DFT results

A two-dimensional structure of WMoS3Se [No. 12] (1 layer) was studied in HSE06+D3(BJ), where its calculated direct gap E_g,dir equals 2.102 eV and its hole effective mass m_h* harmonically averaged over directions equals 0.440 m0. Li2WO4-IV was studied in hybrid DFT (HSE06), where its calculated direct gap E_g,dir equals 5.385 eV. Within optB88-vdW, Pb3Sn2S4Se [No. 107] is found to have a calculated direct gap E_g,dir of 0.174 eV. Within DFT (LDA), KO3Br [R3m] is found to have a calculated direct gap E_g,dir of 2.903 eV. The (100) surface plane of KSnH [No. 40] (11.7 Å film) was studied in DFT (LDA), where its calculated direct gap E_g,dir equals 0.521 eV. Within hybrid DFT (HSE06), the (10-10) surface plane of RaSr2S3 [No. 164] (11.3 Å film) is found to have a calculated direct gap E_g,dir of 1.456 eV. The (11-20) surface of KBrF6 [R-3m] (11.5 Å film) was studied in hybrid DFT (HSE06), where its calculated direct gap E_g,dir equals 5.155 eV. Experimentally, bulk CuAlBr4 (P-42c) has an optical gap of 4.39 eV (powder, diffuse reflectance onset). The (101) surface plane of α-CuAlBr4 (15.0 Å film) was studied in HSE12, where its calculated direct gap E_g,dir equals 4.667 eV. SrGaAlS4 [No. 125] was studied in DFT (PBEsol), where its calculated direct gap E_g,dir equals 2.784 eV. The (11-20) surface of Ga4AlAs3Sb2 [R3m] (4.1 Å film) was studied in DFT (r2SCAN), where its calculated direct gap E_g,dir equals 1.893 eV. The (010) surface plane of SrPb4Se5 [No. 71] (12.2 Å film) was studied in HSEsol, where its calculated direct gap E_g,dir equals 1.623 eV. Within hybrid DFT (HSE06), the (100) surface of Cd2Zn3S4Se [Imm2] (3.9 Å film) is found to have a calculated direct gap E_g,dir of 3.311 eV.